Calculated properties

Q: What does PBEsol+D3(BJ) give for O6SnSrTe [P312]?
A: The computed maximum gap around the Fermi energy is 2.794 eV and the computed energy of the lowest unoccupied state relative to the highest occupied state is 2.794 eV.

Q: What does r2SCAN+D3(BJ)-ATM give for an iridium atom occupying a molybdenum lattice site (IrMo) in Cr3Si-type trimolybdenum silicide (1/24 substitution)?
A: The average DOS within approximately ±0.4 eV of the Fermi level is 0.494 states/eV per atom.

Task: estimate the r2SCAN+rVV10 result for CuScSrTe3(110) surface [Cmcm] (8.0 Å thick film).
Answer: ionization potential (IP) 4.68 eV

Task: estimate the DFT-PBEsol result for a neutral Sc-on-Fe antisite in ScFe4Al8 [I4/mmm] (26-atom cell).
Answer: average DOS within approximately ±0.4 eV of the Fermi level 0.580 states/eV per atom, spin polarization near the Fermi level -12.30 %, net magnetic moment of the simulation cell (spin only) 6.682 Bohr magnetons and maximum atom-resolved spin moment 1.369 Bohr magnetons

Task: estimate the DFT (LDA) result for the (110) surface of HfPt2Au [P4/mmm] (12.2 Å film) (remark: doubtful: it includes the strain energy of another functional's geometry).
Answer: surface energy γ 1.64 J/m2

Task: estimate the DFT-HSE06 result for Ru5ScV4(110) surface [P4/mmm] (8.5 Å thick film).
Answer: average DOS within approximately ±0.2 eV of the Fermi level 0.485 states/eV per atom

Q: What does DFT-PBEsol give for TaVRuAl [F-43m]?
A: The total magnetic moment per atom is 0.71 μB/atom.

In experiments on BaAl2O4 (P63), the optical gap is 6.5 eV (roughly, at 10 K, by ultraviolet excitation spectroscopy, on a powder).
Q: What does DD-r2SCANH give for an iron atom occupying an aluminum lattice site (FeAl) in paraelectric barium aluminate (25% Fe-doped)?
A: The computed maximum gap around the Fermi energy is 6.882 eV, the computed energy of the lowest unoccupied state relative to the highest occupied state is 6.882 eV, the net magnetic moment of the simulation cell (spin only) is 5 Bohr magnetons and the maximum atom-resolved spin moment is 4.220 Bohr magnetons.

Q: What does DFT-PBEsol give for Co5V4(100) surface [I4/mmm] (7.6 Å thick film)?
A: The average DOS within approximately ±0.2 eV of the Fermi level is 1.202 states/eV per atom.

Task: estimate the DFT-r2SCAN result for the (100) surface of Y2Pd2Cu3 [C2/m] (8.9 Å film).
Answer: average nearest-neighbor distance ⟨dNN⟩ 2.576 Å, geometric slab thickness excluding atomic radii 6.944 Å and smallest interatomic separation 2.444 Å

Q: What does r2SCAN+D4 give for the (001) surface of LiCl [P42/mnm] (11.8 Å film)?
A: The surface energy γ is 0.32 J/m2.

Task: estimate the DFT-PBEsol result for a silver atom occupying a ruthenium lattice site (AgRu) in Al3Ru2 [I4/mmm] (1/10 substitution).
Answer: substitutional energy 1.41 eV

Q: What does DFT-PBEsol give for NbV5CoRh [Pmm2]?
A: The V/N is 13.3 Å³/atom.

Q: What does DFT-r2SCAN give for Ga substituting for B in Sc2Rh5B2Si [P4/mbm] (1 in 8)?
A: The substitutional energy is 0.96 eV.

Task: estimate the PBEsol+DMFT result for Ti substituting for Cu in CuMoO4-III [P-1] (1 in 4) (remark: not the ground state).
Answer: largest local d moment surviving at long times in the paramagnet 0.865 Bohr magnetons and largest instantaneous d-shell moment m_inst 1.647 Bohr magnetons

Q: What does DFT-PBEsol give for GeMoO4 [I41md]?
A: The computed VBM–CBM gap is 0.00 eV.

Task: estimate the HISS result for O6PbRu2(11-20) surface [P-31m] (10.5 Å thick film).
Answer: electron affinity χ 5.38 eV

Q: What does DFT-PBEsol give for V3W [Immm] (remark: doubtful: it relaxed to a cell whose proportions differ from the given one's by over 8%)?
A: The V/N is 13.6 Å³/atom.

Task: estimate the PET-OMat-S (machine-learned potential) result for a neutral strontium-on-antimony antisite defect (SrSb) (3-fold site) in Pd4Sb4Sr3 [Pmmm] (33-site supercell, all Δμ = 0 relative to the elemental phases).
Answer: ΔEf 1.45 eV

Task: estimate the GAM result for ordered Cd0.75Hg0.25O(110) surface [Pmn21] (9.6 Å thick film).
Answer: ionization potential (IP) 5.86 eV

Q: What does DFT-r2SCAN give for Hf2Rh3Zr3(100) surface [Immm] (8.5 Å thick film)?
A: The WF is 3.84 eV.

Q: What does BEEF-vdW give for an iron atom occupying a ruthenium lattice site (FeRu) (site 1 of 4) in Al8CoRu7 [Cmmm] (1/14 substitution)?
A: The average DOS within approximately ±0.4 eV of the Fermi level is 0.734 states/eV per atom, the spin polarization near the Fermi level is -9.00 % and the maximum atom-resolved spin moment is 1.981 Bohr magnetons.

Q: What does AM05 give for a cobalt atom occupying a manganese lattice site (CoMn) in MnNi3 [P63/mmc] (1/6 substitution)?
A: The average DOS within approximately ±0.4 eV of the Fermi level is 1.218 states/eV per atom, the spin polarization near the Fermi level is -11.18 %, the net magnetic moment of the simulation cell (spin only) is 28.75 Bohr magnetons and the maximum atom-resolved spin moment is 3.212 Bohr magnetons.

Task: estimate the DFT-r2SCAN result for BeMg5NiO8 [Immm].
Answer: shear modulus (VRH average) 105.6 GPa, Young's modulus E in the Hill approximation 259.5 GPa, polycrystalline Poisson's ratio ν (Hill average) 0.229, longitudinal wave velocity of the polycrystalline aggregate 8.841 km/s, polycrystalline shear wave velocity 5.245 km/s and Debye temperature from elastic constants 826.8 K